compound & space group & system & theory & remark & average volume per atom [Å^3/atom] & experiment \\
\hline
Na$_{2}$ZrF$_{6}$ & No. 162 & - & r2SCAN+D3(BJ) & - & 13.6 & Na2ZrF6 (P21/c): volume 13.34 Å³/atom (diffraction) \\
Y$_{2}$NiZnSi$_{2}$ & No. 25 & at 10 gigapascals & r²SCAN & doubtful: the cell's symmetry or starting geometry may have kept it from a lower structure & 17.1 & - \\
AlGaSe5 & I-4 & - & GGA-PBEsol & - & 23.8 & - \\
CoSi2 & P4/mmm & - & rVV10 & - & 12.9 & CoSi2 (Fm-3m): volume 12.87 Å³/atom (diffraction) \\
CaScCu$_{2}$Pb$_{2}$ & No. 164 & - & r²SCAN & - & 22.2 & - \\
Ga$_{5}$Al$_{2}$P$_{3}$Sb$_{4}$ & No. 160 & at 6 gigapascals & GAM & - & 24.1 & - \\
MoRu3 & Pmmn & - & r²SCAN & - & 14.0 & - \\
LuTlS2 & R-3m & - & GGA-PBEsol & - & 24.0 & - \\
Ti7GaN2 & Fm-3m & - & SevenNet-0 (machine-learned potential) & - & 14.3 & - \\
Ce2N2Se & P-3m1 & -2% biaxial strain in the (0001) plane & r²SCAN & - & 18.2 & - \\
InBi & No. 136 & - & LDA & - & 38.3 & InBi (P4/nmm): volume 29.88 Å³/atom (diffraction) \\
Ti$_{3}$Bi & No. 223 & - & PET-OMAD-S (machine-learned potential) & - & 17.9 & - \\
CaY2SnO6 & R3 & +4.5% biaxial strain in the (10-10) plane & HSE06 & - & 14.6 & - \\
NbNiGa & F-43m & - & r²SCAN & - & 15.5 & - \\
Zr$_{2}$GaC & No. 12 & - & HSE06 & - & 16.8 & - \\
AgInTe2 & C2/m & - & GGA-PBEsol & - & 26.1 & AgInTe2 (I-42d): volume 33.02 Å³/atom (diffraction) \\
LiCaAs & No. 187 & - & r²SCAN & - & 21.5 & - \\
Y$_{2}$Pt$_{2}$Ni & No. 71 & - & BEEF-vdW & - & 20.3 & - \\
BaAg$_{2}$PtSi & No. 107 & - & HSE06 & - & 22.4 & - \\
AgAuSn$_{4}$ & No. 123 & - & GAM & - & 27.9 & - \\
Li$_{3}$PSe$_{4}$ & No. 31 & - & GGA-PBEsol & - & 22.6 & - \\
Na$_{2}$LiVS$_{2}$Se$_{2}$ & No. 3 & - & r2SCAN+D3(BJ)-ATM & - & 34.9 & - \\
ordered Zn$_{0.5}$Cd$_{0.25}$Hg$_{0.25}$S$_{0.75}$Se$_{0.25}$ & No. 6 & (001) biaxial strain, ε = +1.2% & Stillinger-Weber (force field) & - & 23.4 & - \\
InGa3P3Sb & R3m & - & GGA-PBEsol & - & 23.3 & - \\
Ag$_{2}$FeSnS$_{4}$ & No. 42 & - & MACE-MPA-0 (machine-learned potential) & - & 23.1 & Ag2FeSnS4 (I-42m): volume 22.57 Å³/atom (diffraction) \\
Mg$_{2}$LaTaSe$_{6}$ & No. 148 & - & PET-OMat-S (machine-learned potential) & - & 26.4 & - \\
Sr$_{2}$Nb$_{2}$O$_{7}$ & No. 36 & - & HISS & - & 13.7 & volume 13.58 Å³/atom (diffraction) \\
BaIrNiCu & No. 160 & (0001) biaxial strain, ε = +0.8% & r²SCAN & - & 21.3 & - \\
TiTaWMo & No. 47 & - & HSE06 & - & 16.2 & - \\
Y$_{2}$CuNi & No. 123 & - & HSE12 & - & 20.2 & - \\
SrCaPt$_{2}$Ga & No. 44 & - & HSE06 & - & 22.7 & - \\
cubic perovskite LaAlO$_{3}$ & - & - & GGA-PBEsol & - & 10.7 & volume 11.11 Å³/atom (diffraction) \\